First-principles data

Q: What does QSGW give for SrCd$_2$Sb$_2$ (space group P$\bar{3}$m1) (at the r2SCAN+rVV10 geometry)?
A: The computed band gap is 0.82 eV.

Q: What does DD-r2SCANH with spin-orbit coupling give for HgIn2Se4 (space group I-4) (on the r2SCAN+rVV10 structure)?
A: The computed band gap is 1.53 eV.
Experimentally, it has a band gap of 1.45 eV.

Q: What does G0W0 from r2SCAN give for hexagonal Na3Sb (space group P63/mmc) (on the r2SCAN+rVV10 structure)?
A: The computed band gap is 1.49 eV.
As measured, Na3Sb (P63/mmc) has a band gap of 1.1 eV (hexagonal, Na3As type, n-type).

Task: estimate the mTASK result for AgAsSe2 (space group R-3m) (on the r2SCAN structure).
Answer: computed band gap 0.36 eV
In the lab, AgAsSe2 (rocksalt (B1), Fm-3m) shows a band gap of 0.9 eV.

Task: estimate the HSE06 hybrid DFT result for rhombohedral perovskite CsGeI$_3$.
Answer: computed band gap 1.46 eV
As measured, it has a band gap of 1.63 eV.

Task: estimate the PBE0 result for FeGa$_3$ (space group P4$_2$/mnm) (at the r2SCAN geometry).
Answer: computed band gap 1.61 eV

Q: What does G0W0 from r2SCAN give for CaZn$_2$N$_2$ (space group P$\bar{3}$m1) (at the r2SCAN geometry)?
A: The computed band gap is 2.00 eV.
As measured, it has a band gap of 1.92 eV (trigonal, isostructural to CaMg2N2, ceramic, 300 K, photoluminescence).

Q: What does B3LYP give for K$_3$B$_6$O$_{10}$Br (space group R3m) (at the r2SCAN geometry)?
A: The computed band gap is 6.94 eV.

Task: estimate the PBE0 result for K$_2$AgIn$_3$Se$_6$ (space group C2/c).
Answer: computed band gap 2.73 eV

Task: estimate the vdW-DF3-opt2 result for BaSnS$_2$ (space group P2$_1$/c).
Answer: computed band gap 1.70 eV
Experiment gives it a band gap of 2.4 eV (monoclinic).

Q: What does B3LYP give for Ga$_2$SnGeS$_6$ (space group Fdd2) (at the r2SCAN+rVV10 geometry)?
A: The computed band gap is 2.53 eV.

Task: estimate the B3LYP result for K$_2$PdSe$_{10}$ (space group Pbam) (remark: it relaxed far from the starting structure).
Answer: computed band gap 2.41 eV

Q: What does r2SCAN with spin-orbit coupling give for Ba$_2$InSbSe$_5$ (space group Cmc2$_1$) (at the r2SCAN+rVV10 geometry)?
A: The computed band gap is 1.12 eV.
In the lab, it shows a band gap of 1.92 eV (powder).

Task: estimate the BLYP result for pyrite-type SiAs$_2$ (space group Pa$\bar{3}$).
Answer: computed band gap 0.00 eV

Task: estimate the MS2 result for KCu$_3$S$_2$ (space group C2/m).
Answer: computed band gap 0.63 eV
Experimentally, it has a band gap of 1.46 eV (powder, UV-vis absorption).

Q: What does r2SCANh give for cubic perovskite TlMnCl3 (space group Pm-3m)?
A: The computed band gap is 4.76 eV.

Q: What does r2SCAN+rVV10 give for monoclinic La$_2$Ti$_2$O$_7$?
A: The computed band gap is 3.29 eV.
Experimentally, it has a band gap of 3.8 eV (monoclinic perovskite).

Q: What does CAM-B3LYP give for marcasite-type RuSb$_2$ (at the r2SCAN geometry)?
A: The computed band gap is 2.93 eV.
In the lab, it shows a band gap of 0.29 eV (marcasite, single crystal, electrical resistivity).

Task: estimate the HISS result for α-CoI$_2$ (space group P$\bar{3}$m1) (cell and atomic positions from r²SCAN+U+rVV10).
Answer: computed band gap 3.44 eV

Q: What does HISS give for Sm2O3 (space group C2/m) (on the r2SCAN structure) (remark: 4f levels left out)?
A: The computed band gap is 6.00 eV.
In the lab, Sm2O3 (B-form, C2/m) shows an optical gap of 5.04 eV (film, 298 K, UV absorption edge).

Task: estimate the r2SCAN meta-GGA result for BaAg$_2$SnS$_4$ (space group I222).
Answer: computed band gap 0.82 eV
In the lab, it shows a band gap of 1.88 eV (orthorhombic, single crystal).

Task: estimate the HSE06+D3 result for Cs$_2$Cd$_3$Te$_4$ (space group Ibam).
Answer: computed band gap 2.57 eV
Experimentally, Cs2Cd3Te4 (Ibam) has a band gap of 2.45 eV (single crystal, direct, undoped).

Q: What does revPBE give for cassiterite (SnO$_2$)?
A: The computed band gap is 0.59 eV.
In the lab, it shows a band gap of 3.5 eV (approximate).

Task: estimate the HSE06, corrected for spin-orbit coupling result for AgAlTe2 (space group I-42d).
Answer: computed band gap 1.89 eV
In experiments on it, the band gap is 2.27 eV.